First-principles data

kagome FeGe by r2SCAN meta-GGA → d(log moment)/d(log volume) 1.40, modulus of hydrostatic compression 115 GPa; vs expt.: bulk modulus = 135 GPa (hexagonal kagome parent cell, single crystal, high-pressure single-crystal XRD)
La3Cu3Zn (Cmcm) by r2SCAN meta-GGA → average La Bader charge 1.10 e, average Cu Bader charge -0.88 e, average Zn Bader charge -0.66 e
ThCd₂Sn (P4/mmm, tetragonal) by r2SCAN meta-GGA → number of electrons in occupied 6d states per Th atom 3.6, E_F-referenced center of mass of the occupied Th 6d partial DOS -2.13 eV, number of electrons in occupied 5f states per Th atom 0.4, E_F-referenced center of mass of the occupied Th 5f partial DOS -1.10 eV, number of electrons in occupied 4d states per Cd atom 9.9, E_F-referenced center of mass of the occupied Cd 4d partial DOS -9.03 eV
ZrSnSe₃ (C2/m, monoclinic) by r²SCAN+rVV10 shifted to the HSE06 gap → refractive index at 589 nm in a direction 11° from the a axis 3.75, index of refraction at 589 nm for light polarized 44° from the c-axis 4.39, refractive index n along [010] at λ = 589 nm 4.60
PrPd₂Ge (Pnma, orthorhombic) by r2SCAN meta-GGA → formation energy from the elements -0.89 eV/atom
C₂₀H₁₂ClFO₂S (P1̄, triclinic) by r²SCAN+rVV10 → electron m* at 18° relative to [11̄1̄] 3.6 m_e, electron effective mass m* along a direction tilted 19° from the reciprocal axis b* 4.7 m_e, electron effective mass at 23° from the a axis 7.5 m_e
Rb2MgAt4 (I4/mmm) by r²SCAN+rVV10 → theoretical direct band gap 2.68 eV, theoretical SOC-corrected band gap 1.74 eV, theoretical SOC-corrected minimum direct gap 1.89 eV
NaBa₃Y₃Si₆O₂₀ (Ama2, orthorhombic) by r2SCAN meta-GGA → electron effective mass for density of states calculations 0.52 m_e, 300 K effective density of conduction-band states N_C 9.4e+18 per cm³, splitting between the lowest and second-lowest conduction bands 0.35 eV, effective hole mass 17 m_e, valence-band density-of-states effective mass 10 m_e, effective valence band density of states (300 K) 8.4e+20 per cm³